{"formula": "hexagonal NiSbZr", "sg": "P63mc", "case": "with the lattice vectors of TiNiSb", "xc": "DFT-r2SCAN", "electron-phonon resistivity at 300 K [micro-ohm cm]": 41.4}
{"formula": "trigonal dizirconium carbide (Zr2C)", "sg": "P-3m1", "xc": "DFT-PBEsol", "electron-phonon resistivity at 300 K [micro-ohm cm]": 24.9}
{"formula": "orthorhombic Al4CuPtZr2", "sg": "Amm2", "xc": "DFT-r2SCAN", "electron-phonon resistivity at 300 K [micro-ohm cm]": 48.2}
{"formula": "tetragonal Ga3MgY4", "sg": "P4/mmm", "xc": "DFT-r2SCAN", "electron-phonon resistivity at 300 K [micro-ohm cm]": 36.0}
{"formula": "tetragonal diplatinum silicide", "case": "-2% uniaxial deformation along [001]", "xc": "DFT-PBEsol", "electron-phonon resistivity at 300 K [micro-ohm cm]": 4.6, "experimental value": "Pt2Si (I4/mmm): resistivity = 35.2 μΩ cm (film, 295 K, four-point probe)"}
{"formula": "tetragonal MgY2", "sg": "P4/mmm", "xc": "DFT-PBEsol", "electron-phonon resistivity at 300 K [micro-ohm cm]": 92.0}
{"formula": "LuTiGe", "sg": "P4/nmm", "xc": "DFT-r2SCAN", "electron-phonon resistivity at 300 K [micro-ohm cm]": 42.0}
{"formula": "Au", "sg": "Fm-3m", "case": "+1.5% uniaxial strain along [001]", "xc": "DFT-PBEsol", "remark": "doubtful: the k-mesh, or the interpolation on it, may be too coarse", "electron-phonon resistivity at 300 K [micro-ohm cm]": 2.4, "experimental value": "unstrained Au (fcc, Fm-3m): resistivity = 2.19 μΩ cm (273 K)"}
{"formula": "MnP-type nickel monosilicide", "case": "(001) biaxial strain, ε = +4.5%", "xc": "DFT-PBEsol", "electron-phonon resistivity at 300 K [micro-ohm cm]": 11.9, "experimental value": "unstrained NiSi (Pnma): resistivity = 14 μΩ cm"}
{"formula": "trigonal Cu2LaSb2Sr", "sg": "P-3m1", "xc": "DFT-PBEsol", "electron-phonon resistivity at 300 K [micro-ohm cm]": 60.1}
{"formula": "tetragonal CuLa3N3", "sg": "P4/mmm", "xc": "DFT-PBEsol", "electron-phonon resistivity at 300 K [micro-ohm cm]": 24.2}
{"formula": "LaHfAs2", "sg": "R-3m", "xc": "DFT-PBEsol", "electron-phonon resistivity at 300 K [micro-ohm cm]": 21.3}
{"formula": "Zr2AuGa", "sg": "P4/mmm", "xc": "DFT-PBEsol", "electron-phonon resistivity at 300 K [micro-ohm cm]": 28.3}
{"formula": "orthorhombic ordered WSi0.5Ge1.5", "sg": "Amm2", "xc": "DFT-r2SCAN", "electron-phonon resistivity at 300 K [micro-ohm cm]": 19.1}
{"formula": "Ru4Zn2SnGe", "sg": "P4/mmm", "xc": "DFT-PBEsol", "electron-phonon resistivity at 300 K [micro-ohm cm]": 17.6}
{"formula": "tetragonal RuTi2Zn", "sg": "P4/mmm", "xc": "DFT-r2SCAN", "electron-phonon resistivity at 300 K [micro-ohm cm]": 24.0}